First-principles data

Calculations on the cadmium mercury sulfide CdHg5S6 (Pm) with Stillinger-Weber (force field) yield a B0 of 67 GPa.
With PET-OMat-S (machine-learned potential), we obtain for Zr2CN (P4/mmm) a B0 of 231 GPa.
With MACE-MPA-0 (machine-learned potential), we obtain for SbAlP2 (Cm) a B0 of 40 GPa.
Calculations on Cd2HgSTe2 (P3m1) with PBE yield a B0 of 39 GPa.
With PBE, we obtain for hexagonal ZnTe (P63mc) a B0 of 44 GPa. In the lab, ZnTe (zincblende, F-43m) shows a bulk modulus of 51 GPa.
With PBEsol, we obtain for the copper gallium tungsten oxide CuGaW2O8 (P2) a B0 of 175 GPa.
Calculations on the titanium vanadium molybdenum nitride Ti2VMoN4 (Cm) with PET-MAD-S 1.6 (machine-learned potential) yield a B0 of 285 GPa.
With EAM (force field), we obtain for TaW6Mo intermetallic (R-3m) a B0 of 286 GPa.
Calculations on the scandium rhenium oxide Sc2ReO5 (P4/n) with r2SCAN+D3(BJ) (remark: doubtful: the cell is unstable against strain in DFT) yield a B0 of 167 GPa.
Calculations on Cr4NbN5 (Immm) with PET-OMat-S (machine-learned potential) yield a B0 of 220 GPa.
With SevenNet-0 (machine-learned potential), we obtain for the hafnium aluminum carbide HfAlC2 (R-3m) a B0 of 218 GPa.
Calculations on NiTe2 (Pa-3) with LDA yield a B0 of 97 GPa. In the lab, NiTe2 (P-3m1) shows a bulk modulus of 53.3 GPa (synchrotron powder XRD at room temperature).
Calculations on Ti3Si3N8 (P-6) with PBE yield a B0 of 179 GPa.
Calculations on the lead cadmium selenide Pb4CdSe5 (I4/mmm) with GFN1-xTB (tight binding) yield a B0 of 75 GPa.
Calculations on GeSnSSe (P4/mmm) with PBE yield a B0 of 55 GPa.
With MACE-MPA-0 (machine-learned potential), we obtain for ZrSiO4 (Cmmm) a B0 of 227 GPa. Experimentally, ZrSiO4 (zircon, I41/amd) has a bulk modulus of 223.9 GPa (298 K, adiabatic).
Calculations on RhNiAl2 intermetallic (P4/mmm) with SevenNet-0 (machine-learned potential) yield a B0 of 178 GPa.
With PBE, we obtain for rock-salt VN a B0 of 313 GPa. As measured, VN (Fm-3m) has a bulk modulus of 268 GPa (single crystal, film, Voigt-Reuss-Hill average of measured single-crystal elastic constants).
Calculations on stannite ZnCu2GeSe4 with r2SCAN yield a B0 of 68 GPa.
With MEAM (force field), we obtain for Fe7Co intermetallic (P2/m) a B0 of 183 GPa.
Calculations on RhRu2Ni (P3m1) with PET-OMat-S (machine-learned potential) yield a B0 of 250 GPa.
With PET-MAD-S 1.6 (machine-learned potential), we obtain for β′-AgZn (Pm-3m) a B0 of 89 GPa.
Calculations on hcp Zn with r2SCAN yield a B0 of 89 GPa. Experiment gives it a bulk modulus of 59.8 GPa (hcp).
Calculations on gamma-GeTe with r2SCAN+rVV10 yield a B0 of 25 GPa. In the lab, GeTe (R3m) shows a bulk modulus of 49.9 GPa.